| crystal | symmetry | system | theory | remark | result | experiment |
|---|---|---|---|---|---|---|
| K₂AuCuSe₂ | C2/m, no. 12 | - | DFT-r2SCAN | - | calculated VBM–CBM gap 1.60 eV | - |
| MgInH₅ | Immm, no. 71 | - | HSE06+BSE | - | median photon energy of the optical transitions 4.952 eV | - |
| Gd4SnPTe2 | Imma | C2/m order with 62% unlike pairs | DFT-HSE06 | doubtful: it includes the strain energy of another functional's geometry | heat of formation -1.36 eV atom⁻¹ | - |
| TaMoSi2C4 | P3m1 | at 6 GPa | DFT-r2SCAN | - | volume strain εV -2.548 % | - |
| Ti₂NbSe₃Te₃ | P3m1, no. 156 | lattice fixed to that of Hf₂NbSe₃Te₃ | r²SCAN+rVV10 | - | mean NN distance 2.694 angstrom; mean Ti-site bond distance (CN = 6) 2.689 angstrom | - |
| Li₂SiWO₆ | R-3, no. 148 | R-3 ordered phase, 100% dissimilar pairs | DFT-r2SCAN | - | CBM effective mass 1.29 mₑ | - |
| NdSb2O4Cl | P4/mmm | - | N12 | - | heat of formation -1.97 eV atom⁻¹ | - |
| CoPt2Pd | P4/mmm | spins up-up-down-down | DFT-r2SCAN | - | net spin moment 0.00 μB per atom | - |
| C₆HI₂N₃O₆ | C2, no. 5 | - | r²SCAN+D3(BJ) | - | heat of formation -0.02 eV atom⁻¹ | - |
| VFe₈ | I4/mmm, no. 139 | (001) in-plane biaxial strain of -0.75% | DFT-PBEsol | doubtful | V/N 11.0 Å³ per atom | - |
| Ba₃Si₄ | Immm, no. 71 | - | SCAN+rVV10 | doubtful: it includes the strain energy of another functional's geometry | heat of formation -0.48 eV atom⁻¹ | Ba3Si4 (P42/mnm): formation enthalpy -354.9 kJ/mol (powder, Knudsen effusion vapour pressures) |
| Co₃Si₂ | P4/mmm, no. 123 | - | DFT-r2SCAN | - | crystal density 7.335 g/cm³; mean NN distance 2.357 angstrom; unit cell dimension a 2.741 angstrom; c-axis length 14.04 angstrom; mean Si-site bond distance (CN = 8) 2.370 angstrom | - |